Computed values

- (10-10) delta′-niobium nitride surface, 5.1 Å slab: r2SCAN density of states within about 0.2 eV of the Fermi level 0.698 states/eV per atom
- Ni in Fm-3m: revPBE density of states within about 0.2 eV of the Fermi level 1.524 states/eV per atom, mean Fermi velocity 3.032 10⁵ m/s, spin polarisation near the Fermi level -78.38 %, largest spin moment on one atom 0.650 μB; vs measured: ordered moment 0.6 μB (for Ni, reduced to saturation at 0 K)
- CuAu in P-6m2, No. 187: PBE density of states within about 0.2 eV of the Fermi level 0.309 states/eV per atom, mean Fermi velocity 11.03 10⁵ m/s
- MnFe2 in Fmmm, (001) surface, 6.0 Å film: PBE density of states within about 0.2 eV of the Fermi level 1.373 states/eV per atom, spin polarisation near the Fermi level 10.21 %, largest spin moment on one atom 2.250 μB
- TaSnS2Se2 in P2/m, sheet, 1 layer: WC density of states within about 0.2 eV of the Fermi level 0.385 states/eV per atom
- (10-11) In2Na surface in P6/mmm, No. 191, 5.5 Å slab: PBE+D3 density of states within about 0.2 eV of the Fermi level 0.710 states/eV per atom
- (100) Si3C surface in Pmn2_1, No. 31, 8.4 Å slab: PW91 density of states within about 0.2 eV of the Fermi level 0.170 states/eV per atom
- (110) BiNa surface in P4/mmm, No. 123, 12.0 Å slab: r2SCAN (remark: doubtful) density of states within about 0.2 eV of the Fermi level 0.584 states/eV per atom
- (001) VHfN2 surface in Pmmn, No. 59, 5.1 Å slab: r2SCAN density of states within about 0.2 eV of the Fermi level 0.729 states/eV per atom
- TaZr2C3 in P-3m1, No. 164: PBEsol density of states within about 0.2 eV of the Fermi level 0.253 states/eV per atom
- PtNiAl3 in P3m1, (11-20) surface, 4.1 Å film: r²SCAN+rVV10 (remark: doubtful) density of states within about 0.2 eV of the Fermi level 0.483 states/eV per atom
- NiSi (nickel monosilicide) in Pmmn, No. 59, (100) face, 9.0 Å slab: PW91 density of states within about 0.2 eV of the Fermi level 0.394 states/eV per atom
- LiZn3 in P63/mmc, (0001) surface, 6.4 Å film: r2SCAN density of states within about 0.2 eV of the Fermi level 0.364 states/eV per atom
- B2 NiMn in Pm-3m, (110) surface, 10.3 Å film: PBEsol density of states within about 0.2 eV of the Fermi level 0.621 states/eV per atom, spin polarisation near the Fermi level -29.74 %, largest spin moment on one atom 3.644 μB
- (100) AlGa3Ni2La2 surface in Cmmm, No. 65, 6.4 Å slab: PBE density of states within about 0.2 eV of the Fermi level 0.914 states/eV per atom
- FeCoB in Fmmm, (110) surface, 3.6 Å film: PBE density of states within about 0.2 eV of the Fermi level 0.774 states/eV per atom, spin polarisation near the Fermi level -46.59 %, largest spin moment on one atom 2.684 μB
- (11-20) 1T-nickel ditelluride surface in P-3m1, No. 164, 3.9 Å slab: r2SCAN density of states within about 0.2 eV of the Fermi level 0.682 states/eV per atom
- (0001) hexagonal close-packed palladium surface, 9.3 Å slab: PBEsol density of states within about 0.2 eV of the Fermi level 2.385 states/eV per atom
- IrPtGe2 in Pmc21, (010) surface, 6.3 Å film: PBE density of states within about 0.2 eV of the Fermi level 0.412 states/eV per atom
- (11-20) GeSi2C2Sn surface in P3m1, No. 156, 5.3 Å slab: PBE+D3 density of states within about 0.2 eV of the Fermi level 0.275 states/eV per atom
- (010) TiGeSi surface in Fdd2, No. 43, 6.5 Å slab: PBEsol density of states within about 0.2 eV of the Fermi level 0.991 states/eV per atom
- Os2ThSi2 in I4/mmm, No. 139: r2SCAN density of states within about 0.2 eV of the Fermi level 0.482 states/eV per atom
- TaC in F-43m: WC density of states within about 0.2 eV of the Fermi level 0.362 states/eV per atom, mean Fermi velocity 6.924 10⁵ m/s
- Au in Im-3m, (001) surface, 8.3 Å film: PW91 density of states within about 0.2 eV of the Fermi level 0.319 states/eV per atom